DFT results

joséite-B (Bi4STe2)
functional: LDA
remark: doubtful: it includes the strain energy of another functional's geometry
E_form: -0.20 eV/atom

A15 Mo3Si in Pm-3n
functional: vdW-DF3-opt1
computed electronic band gap: 0.00 eV
expt.: band gap = 0 eV (a metal, no gap)

TaTiMn4B2 (tantalum titanium manganese boride) in Amm2, 1/1 superlattice
functional: LDA
remark: doubtful: it includes the strain energy of another functional's geometry
E_form: -0.52 eV/atom

NiPtAu2Ag4 in Pc, 2 + 2 superlattice
functional: MACE-MPA-0 (machine-learned potential)
V/N: 16.8 Å3/atom

Zr-Co-Ga compound Zr4Co3Ga in P4/mmm
functional: PBEsol
magnetic moment: 0.18 μB per atom

ordered In0.25Al0.5Ga0.25P0.5Sb0.5 in P1
functional: HSE06
E_form: -0.38 eV/atom

Sr2Y2O4IBr in P4mm, 1 + 1 superlattice
functional: DD-r²SCANH
computed electronic band gap: 4.87 eV

Pt-Al compound Pt2Al in I4/mmm
functional: optPBE-vdW
V/N: 15.1 Å3/atom

ordered Zr0.5Ti0.5Ge in Pmma
functional: WC
E_form: -0.59 eV/atom

SnWO4 (tin tungsten oxide) in I4_1md
functional: revTPSS
near-Fermi-level density of states (DOS, window half-width ≈ 0.4 eV): 0.511 states/eV per atom

D022 Al3Nb
functional: MS0
E_form: -0.45 eV/atom

PSe2Ti2, ultrathin sheet, parallel-stacked bilayer, Se on top of P
functional: r2SCAN
work function: 5.44 eV

L12-ordered CoPt3
functional: HSE06
magnetic moment: 0.81 μB per atom
expt.: saturation moment per atom = 0.7 μB

ordered Hf0.5Ti0.5I2.5Br0.5 in Cm, 1/1 superlattice
functional: rev-vdW-DF2
remark: doubtful: the k-mesh, or the interpolation on it, may be too coarse
spin polarization near the Fermi level: 53.88 %
highest spin moment of any atom: 0.668 μB

NiB (nickel boride) in Cmcm
functional: MS-B86bl
V/N: 7.9 Å3/atom
expt.: volume = 8.02 Å³/atom (diffraction)

ordered CaPdAlSi0.5Ge0.5 in Pm, 2/2 superlattice
functional: PBEsol
near-Fermi-level density of states (DOS, window half-width ≈ 0.4 eV): 0.435 states/eV per atom

Sc-Ti-Pt compound Sc3TiPt2 in P4/mmm
functional: PBEsol
V/N: 18.1 Å3/atom

La2CuAuIn2Ga4 in Pmm2, 1 + 1 superlattice
functional: vdW-DF
computed electronic band gap: 0.00 eV

LaNiSnGe in Cmcm
functional: PBEsol
E_form: -0.77 eV/atom

BaCoRhP2 (barium cobalt rhodium phosphide) in I-4m2
functional: r2SCAN
V/N: 18.7 Å3/atom

MoS6Se2SnTa2 in Pm, 2/2 superlattice
functional: r²SCAN+rVV10
average distance from Mo to its 6 nearest neighbors: 2.490 Å
average distance from Sn to its 6 nearest neighbors: 2.631 Å

CGeSn in I4_1md
functional: HSE06
remark: doubtful: it relaxed to a cell whose proportions differ from the given one's by over 8%
E_form: 0.85 eV/atom

NpAlGa in P6/mmm, 1 + 1 superlattice
functional: PBEsol
bulk modulus B0: 87 GPa

GeNi3Te2, ultrathin sheet
functional: r²SCAN+rVV10
work function: 4.45 eV

HNbSe2 in R3m
functional: PBEsol+DMFT
maximum long-time d-shell magnetic moment in the paramagnetic phase: 0.000 μB
largest instantaneous d-shell magnetic moment: 1.664 μB

CuAl2-type BMo2
functional: r²SCAN+rVV10
E_form: -0.34 eV/atom
expt.: formation enthalpy = -25.5 kcal/mol (298 K)

hcp Al in P6_3/mmc
functional: MVS
computed electronic band gap: 0.00 eV
expt.: Al (phase not stated): band gap = 0 eV (a metal, no gap)

W-Pb compound W3Pb in Pm-3n
functional: PBEsol
V/N: 17.0 Å3/atom

Fe-Co-Pt compound Fe3Co3Pt2 in Pmm2, 1/1 superlattice
functional: PET-OMat-S (machine-learned potential)
V/N: 11.6 Å3/atom

Mg2Ga2S5 (magnesium gallium sulfide), ultrathin sheet
functional: MS0
remark: doubtful: it includes the strain energy of another functional's geometry
E_form: -1.12 eV/atom

InHSe in P-1
functional: rSCAN
remark: doubtful: it includes the strain energy of another functional's geometry
E_form: -0.44 eV/atom

BaCu3Si (barium copper silicide) in P4/nmm
functional: r²SCAN+SOC
remark: doubtful: it includes the strain energy of another functional's geometry
E_form: -0.13 eV/atom